Computed values

Calculations on Sr₂CuO₂I (R3̄m, No. 166) with DD-PBE0 yield a calculated smallest direct gap of 4.799 eV.
With HSE, we obtain for Al₄AsSb₃ (Pmm2, No. 25) a volume of 27.6 Å³/atom.
With r²SCAN, we obtain for ZrCu₃ (P6₃/mmc, No. 194) a density of states within about 0.2 eV of the Fermi level of 0.703 states/eV per atom.
With r²SCAN+SOC, we obtain for MgAg₂Zn₃ (P6/mmm, No. 191) a density of states within about 0.2 eV of the Fermi level of 0.285 states/eV per atom.
Calculations on Zr2InN (P63/mmc) (-1.5% biaxial strain in the (0001) plane) with HSE yield a calculated band gap of 0.00 eV.
With GGA-PBEsol, we obtain for CsKBe2Br6 (Cm) (+1.5% biaxial strain in the (100) plane) an energy relative to the unstrained cell of 1.459 meV/atom and a mean in-plane stress, positive in tension of 0.471 GPa.
With GGA-PBEsol, we obtain for VGaRu2 (P4/mmm) a volume of 13.2 Å³/atom.
Calculations on In₂TeS₅ (P1, No. 1) with PET-OMAD-S (machine-learned potential) yield a volume of 27.5 Å³/atom.
Calculations on AcLuO2Se (C2/m) with r²SCAN yield a mean distance from Ac to its 4 nearest neighbours of 2.504 Å and a mean distance from Lu to its 4 nearest neighbours of 2.259 Å.
With B1WC, we obtain for lithium gallium disulfide (I4̄2d, No. 122) a calculated smallest direct gap of 4.102 eV. As measured, LiGaS2 (Pna21) has a band gap of 4.15 eV.
With r²SCAN, we obtain for La₄Pt (P2/m, No. 10) a volume of 35.9 Å³/atom.
Calculations on TlBiS2 (R-3m) (at 2 GPa) with rev-vdW-DF2 yield a volume of 26.5 Å³/atom. In the lab, TlBiS2 (R-3m) at ambient pressure shows a volume of 26.59 Å³/atom (295 K, diffraction).